Calculated properties

Q: What does WC give for a neutral Cu vacancy in W2RuCuAl4 in Pmm2 (32-atom cell)?
A: The mean density of states in a window of roughly ±0.4 eV centred on EF is 0.554 states/eV per atom.

Task: estimate the r²SCAN result for theta-TaN in P-6m2.
Answer: mean atomic volume 10.8 A^3/atom
In experiments on it, the volume is 10.78 Å³/atom (diffraction).

Task: estimate the PBEsol+SOC result for the N_O defect (site 4 of 6) in CdZn2O3 in #6 (dopant: N, 8.33%).
Answer: total spin moment ms of the cell 0.997 μB, max. atomic spin moment ms 0.407 μB and largest magnitude of the atomic orbital moment μL 0.007 μB

Q: What does r²SCAN give for the (010) facet of molybdenum diarsenide (MoAs2) in #12 (9.8 Å thick)?
A: The mean density of states in a window of roughly ±0.2 eV centred on EF is 0.514 states/eV per atom.

Task: estimate the r2SCAN+rVV10 result for Cu substituting for Mg in MgZr2N3 in Pnma (1 in 8).
Answer: mean density of states in a window of roughly ±0.4 eV centred on EF 0.157 states/eV per atom

Q: What does TASK give for HgSbAs in #156 (remark: doubtful)?
A: The mean density of states in a window of roughly ±0.4 eV centred on EF is 0.250 states/eV per atom.

Task: estimate the GGA-PBEsol result for the Cu_Pt defect in Sc3Pt2Au in #123 (1 in every 8 substituted).
Answer: ΔE_sub 1.68 eV

Q: What does HSE give for AuSb in #11?
A: The calculated bandgap is 0.00 eV.

Task: estimate the HSE result for the Pb_Ge defect (next to 3 S and 3 Te) in SnGe2STe2 in #156 (1 in every 8 substituted) (remark: doubtful: it includes the strain energy of another functional's geometry).
Answer: ΔE_sub -0.68 eV

Task: estimate the rMS-RPBEl result for ScIrGa2 in Cmcm (remark: doubtful: it includes the strain energy of another functional's geometry).
Answer: formation energy -0.76 eV/atom

Task: estimate the OFR2 result for the Cd_Ir defect in pyrite iridium oxide (dopant: Cd, 25%).
Answer: mean density of states in a window of roughly ±0.4 eV centred on EF 0.570 states/eV per atom

Task: estimate the HSE result for the V_Al⁰ defect in MgHfAl2 in #123 (32-atom host supercell, chemical potentials taken from the elemental phases) (remark: doubtful: it includes the strain energy of another functional's geometry).
Answer: formation energy E_f 1.93 eV